Computed values

1. anti-CdI2-type Ti2O (space group P-3m1): MACE-MPA-0 (machine-learned potential) mean atomic volume 12.2 A^3/atom
2. Cd3HgTe4 (space group P-43m): DFT (PBE) mean atomic volume 36.4 A^3/atom
3. GaAlN2 (space group Pmn21): PET-OMAD-S (machine-learned potential) mean atomic volume 10.9 A^3/atom
4. Ti₃Co₃Si₂Ge (space group P6̄): DFT (PBEsol) mean atomic volume 12.8 A^3/atom
5. zircon lutetium vanadate: DFT (PBEsol) mean atomic volume 12.6 A^3/atom [lab value: volume 12.80 Å³/atom (298 K, diffraction)]
6. Ga₂AlIn₃P₄As₂ (space group Cm): r2SCAN meta-GGA mean atomic volume 23.7 A^3/atom
7. LaYTaNbO8 (space group P2): DFT (PBEsol) mean atomic volume 12.8 A^3/atom
8. InGaPAs (space group Cm): GFN1-xTB (tight binding) mean atomic volume 24.4 A^3/atom
9. CsAuO (space group Cmcm): MACE-MPA-0 (machine-learned potential) (remark: doubtful: it relaxed to a cell whose proportions differ from the given one's by over 8%) mean atomic volume 33.5 A^3/atom [lab value: CsAuO (I4/mmm): volume 26.54 Å³/atom (diffraction)]
10. distrontium nitride (Sr₂N) (space group R3̄m): DFT (PBEsol) mean atomic volume 28.6 A^3/atom
11. chalcopyrite silver gallium ditelluride: DFT (PBE) mean atomic volume 31.6 A^3/atom [lab value: volume 29.51 Å³/atom (diffraction)]
12. zirconium dodecaboride (ZrB₁₂) (space group Fm3̄m): DFT-LDA mean atomic volume 7.5 A^3/atom [lab value: volume 7.81 Å³/atom (140 K, diffraction)]
13. tetragonal CaTiO3 (space group I4/mcm): DFT (PBEsol) mean atomic volume 11.1 A^3/atom [lab value: volume 11.76 Å³/atom (298 K, diffraction)]
14. ordered Cd₀.₅Zn₀.₅Se (space group P3m1): DFT-LDA mean atomic volume 24.2 A^3/atom
15. ordered Sn₀.₁₂₅Ge₀.₂₅Si₀.₆₂₅ (space group Amm2): GFN1-xTB (tight binding) mean atomic volume 23.6 A^3/atom
16. alpha-cristobalite silicon(IV) oxide: rigid-ion Morse (force field) mean atomic volume 13.3 A^3/atom [lab value: volume 14.27 Å³/atom (diffraction)]
17. WTa (space group Ama2): r2SCAN meta-GGA mean atomic volume 17.3 A^3/atom
18. TaSi (space group Fm3̄m): MACE-MPA-0 (machine-learned potential) mean atomic volume 16.3 A^3/atom
19. CaSn3Se2S2 (space group P4/mmm): vdW-DF-C09 mean atomic volume 25.6 A^3/atom
20. TaNb3AsP3 (space group Cm): PET-OMat-S (machine-learned potential) mean atomic volume 16.5 A^3/atom
21. tetragonal germanium(IV) oxide: rigid-ion Morse (force field) mean atomic volume 9.4 A^3/atom [lab value: volume 9.26 Å³/atom (diffraction)]
22. CuAgBr₂ (space group R3m): DFT (PBEsol) mean atomic volume 24.9 A^3/atom
23. Ga₄N₃As (space group Cm): GFN1-xTB (tight binding) mean atomic volume 15.4 A^3/atom
24. TiCo6Si6 (space group P6/mmm): DFT (PBEsol) mean atomic volume 11.4 A^3/atom
25. Hf2GeN2O3 (space group Cmc21): MACE-MPA-0+D3(BJ) (machine-learned potential) mean atomic volume 13.2 A^3/atom
26. Al₃InSbAs₃ (space group R3m): DFT (PBE) mean atomic volume 26.5 A^3/atom
27. Ni₆GeSi₅ (space group Pm): SevenNet-0 (machine-learned potential) mean atomic volume 12.0 A^3/atom
28. MgPb2Br6 (space group P-31m): r2SCAN meta-GGA mean atomic volume 32.6 A^3/atom
29. ordered Mg₀.₅Zn₀.₅Se (space group R3m): DFT (PBEsol) mean atomic volume 24.2 A^3/atom
30. In₂AlGaZn₂O₈ (space group R3m): r2SCAN meta-GGA mean atomic volume 11.4 A^3/atom
31. Ge₄SnSiN₈ (space group Pm): DFT (PBEsol) mean atomic volume 12.7 A^3/atom
32. indium monoantimonide-I: DFT (PBEsol) mean atomic volume 34.3 A^3/atom [lab value: volume 33.98 Å³/atom (diffraction)]